* layered LiNbO2, +3% uniaxial strain along [11-20]: r²SCAN mean transverse strain -0.540 %
* tetragonal ordered In0.25Ga0.25Al0.5P (space group I-4): SCAN calculated band gap 2.0 eV
* SrCaSn2TeS3 (space group Pm): LC-ωPBE calculated smallest direct gap 5.580 eV
* trigonal thallium gallium aluminum antimonide (TlGa3Al2Sb6) (space group P3m1): r²SCAN formation energy -0.2 eV per atom
* monoclinic AuPS2 (space group Pm), +1% biaxial strain in the (100) plane: HSE06+D3 calculated smallest direct gap 1.646 eV, energy relative to the unstrained cell 2.301 meV/atom, mean in-plane stress, positive in tension 1.216 GPa
* alpha-SnS (space group Pnma), -2.4% biaxial strain in the (010) plane: PET-OMat-S (machine-learned potential) lowest optical phonon at the zone centre (negative if imaginary) 33.97 cm⁻¹, mean lattice thermal conductivity at 300 K 1.651 W/(m K), mean lattice thermal conductivity at 300 K with a single isotope of each element 1.670 W/(m K) [measured: unstrained SnS (Pnma): thermal conductivity 2.42 W/(m K) (single crystal, 300 K, light flash and DSC)]
* monoclinic BaZrAs2O8 (space group C2/m): mBJ calculated band gap 5.2 eV
* tetragonal magnesium tin zinc telluride (MgSnZn2Te4) (space group I-4), on the lattice of CdSnZn2Te4: r²SCAN lowest optical phonon at the zone centre (negative if imaginary) 36.02 cm⁻¹
* trigonal hafnium molybdenum gallium carbide (HfMo3Ga2C2) (space group P3m1): HSE (remark: doubtful: it includes the strain energy of another functional's geometry) formation energy -0.3 eV per atom
* rhombohedral Hf-Mo-Al compound Hf2MoAl3 (space group R-3m): DFT-LDA calculated band gap 0.0 eV
* monoclinic ordered AlSe0.5S0.5 (space group P2/m): r²SCAN lowest optical phonon at the zone centre (negative if imaginary) 64.92 cm⁻¹
* tetragonal barium platinum arsenide (BaPt2As) (space group I-42d), at 1.5 GPa: HISS density of states within about 0.2 eV of the Fermi level 0.177 states/eV per atom
* orthorhombic tin nickel nitride (Sn3NiN) (space group Cmcm): r²SCAN (remark: without LO-TO splitting) highest zone-center phonon frequency 308 cm⁻¹
* α-Bi, +1.6% biaxial strain in the (11-20) plane: r²SCAN lattice constant a 4.578 Å, lattice constant c 12.56 Å, density 9.255 g/cm³, mean distance to the nearest neighbour 3.074 Å, shortest distance from Bi to its first shell of neighbours 3.074 Å, longest distance from Bi to its first shell of neighbours 3.728 Å [measured: unstrained Bi (native bismuth, R-3m): density 9.8 g/cm³; unstrained Bi (rhombohedral, R-3m): a = 4.546 Å]
* AgCuF6 (space group R-3), +2.4% biaxial strain in the (11-20) plane, other dimensions held: HSE lowest optical phonon at the zone centre (negative if imaginary) 99.72 cm⁻¹
* BaAlAu2Zn (space group I-4m2), on the lattice of BaMgAu2Zn: optB86b-vdW density of states within about 0.2 eV of the Fermi level 0.507 states/eV per atom